Calculated properties

DFT (r2SCAN) gives tungsten zirconium silicide (WZrSi₂) in P2₁/m a density of states within about 0.2 eV of the Fermi level of 0.352 states/eV per atom.

DFT-PBEsol gives ordered Ga₀.₅Al₀.₅P₀.₂₅Sb₀.₇₅ in P3m1 an elastic constant C44 of 26.12 GPa, a Poisson's ratio (Hill average) of 0.268, a Vickers hardness (empirical estimate) of 4.822 GPa, a longitudinal speed of sound in a polycrystal of 4.667 km/s, a transverse speed of sound in a polycrystal of 2.628 km/s and an elastic Debye temperature of 292.1 K.

hybrid DFT (HSE06) predicts that Ti2NiSi2 in P4/mbm has a lowest optical phonon at the zone centre (negative if imaginary) of 144.2 cm⁻¹.

AM05 gives Ge₂C in I-4m2 a density of states within about 0.2 eV of the Fermi level of 0.031 states/eV per atom.

SCAN predicts that ordered Mg₀.₅Cd₀.₂₅Zn₀.₂₅O in P-4m2 (+3% (001) biaxial strain) has a theoretical band gap of 1.8 eV.

DFT-PBEsol predicts that intermetallic CdRuNiPb in F-43m has a lowest optical phonon at the zone centre (negative if imaginary) of 112.9 cm⁻¹.

DFT (r2SCAN) gives intermetallic NiCr in Pmma (remark: without LO-TO splitting) a highest zone-center phonon of 301 cm⁻¹.

DFT-PBEsol gives TaW4Ru in P-3m1 a volume of 16 Å³ per atom.

DFT-PBEsol predicts that titanium nitride (TiN) in P6₃/mmc (starting from the NiAs-type structure) has a resistivity times mean free path, ρλ (in the basal plane) of 14.79 10⁻¹⁶ Ω m², a resistivity times mean free path, ρλ (along c) of 6.377 10⁻¹⁶ Ω m² and an energy relative to the rocksalt structure of 251.4 meV/atom.

DFT (r2SCAN) predicts that ordered Ta₂.₅Nb₁.₅Pt in Amm2 has a density of 15.00 g/cm³, a mean distance to the nearest neighbour of 2.776 Å, a lattice constant a of 3.554 Å, a lattice constant b of 4.377 Å, a lattice constant c of 22.39 Å and a mean distance from Nb to its 14 nearest neighbours of 3.052 Å.

PBEsol+DMFT predicts that hafnium titanium nitride (Hf₂Ti₂N₃) in Imm2 has a largest lasting moment of a d shell in the paramagnet of 0.145 μB, a largest instantaneous moment of a d shell of 1.509 μB and a mass enhancement of the quasiparticles of 1.149.

WC predicts that intermetallic CoPdNi₄ in P2/m has a density of states within about 0.4 eV of the Fermi level of 1.420 states/eV per atom, a spin polarisation near the Fermi level of -70.16 % and a largest spin moment on one atom of 1.861 μB.

DFT (LDA) gives NaBaSrO₆I in F-43m a volume of 14 Å³ per atom.

DFT-PBEsol gives L12 CrNi₃ a density of states within about 0.2 eV of the Fermi level of 1.112 states/eV per atom, a mean Fermi velocity of 2.095 10⁵ m/s, a spin polarisation near the Fermi level of 79.56 % and a largest spin moment on one atom of 2.015 μB.

DFT (r2SCAN) gives La₆As₂SbBi₃ in C2/m (at 1.5 gigapascals) a volume of 33 Å³ per atom.

HSE06+BSE predicts that LaSeO3F in P21/m (remark: doubtful) has a binding energy of the lowest direct exciton of 1.604 eV, an energy of the lowest bright exciton of 4.295 eV and a refractive index at 589 nm with excitons of 1.779.

hybrid DFT (HSE06) gives Y₃SbAsSe in C2 a density of states within about 0.4 eV of the Fermi level of 0.259 states/eV per atom and a highest zone-centre vibration of the computed cell of 218.8 cm⁻¹.

hybrid DFT (HSE06) predicts that Cd3HgSb4P4 in R3m (remark: doubtful) has a density of states within about 0.4 eV of the Fermi level of 0.335 states/eV per atom.

DFT (r2SCAN) predicts that intermetallic YTiPtPd in F-43m has a density of states within about 0.2 eV of the Fermi level of 1.072 states/eV per atom and a mean Fermi velocity of 3.287 10⁵ m/s.

DFT (r2SCAN) predicts that intermetallic Cd₄Co in I4/m (under biaxial strain of +2.25% in the (001) plane, other dimensions fixed) (remark: doubtful) has a density of states within about 0.2 eV of the Fermi level of 0.380 states/eV per atom, an energy relative to the unstrained cell of -3.628 meV/atom and a mean in-plane stress, positive in tension of -0.857 GPa.

BEEF-vdW predicts that ordered PbHg₂Se₁.₅S₁.₅ in P1 (+2% (001) biaxial strain) (remark: doubtful: it relaxed to a cell whose proportions differ from the given one's by over 8%) has a theoretical band gap of 1.3 eV.

DFT (r2SCAN) gives intermetallic Zr₂AgAuZn₂ in P-6m2 (at 5 gigapascals) a density of states within about 0.2 eV of the Fermi level of 0.512 states/eV per atom.

As measured, IrO2 (P42/mnm) has a resistivity of 28 μΩ cm (rutile, single crystal, in the basal plane, 300 K, resistivity) and a resistivity of 49 μΩ cm (rutile, single crystal, along c, 300 K, resistivity). DFT-PBEsol predicts that rutile-type IrO₂ has a resistivity from phonons at 300 K (in the basal plane) of 6.902 μΩ cm, a resistivity from phonons at 300 K (along c) of 11.08 μΩ cm, an electron-phonon coupling constant λ of 0.155 and an electrons' mean free path at 300 K of 16.46 nm.

DFT (r2SCAN) gives silver cadmium gallium selenide (AgCd₂GaSe₄) in I-4 (remark: doubtful) a mean electronic relative permittivity of 7.291 and a long-wavelength refractive index (mean over directions) of 2.700.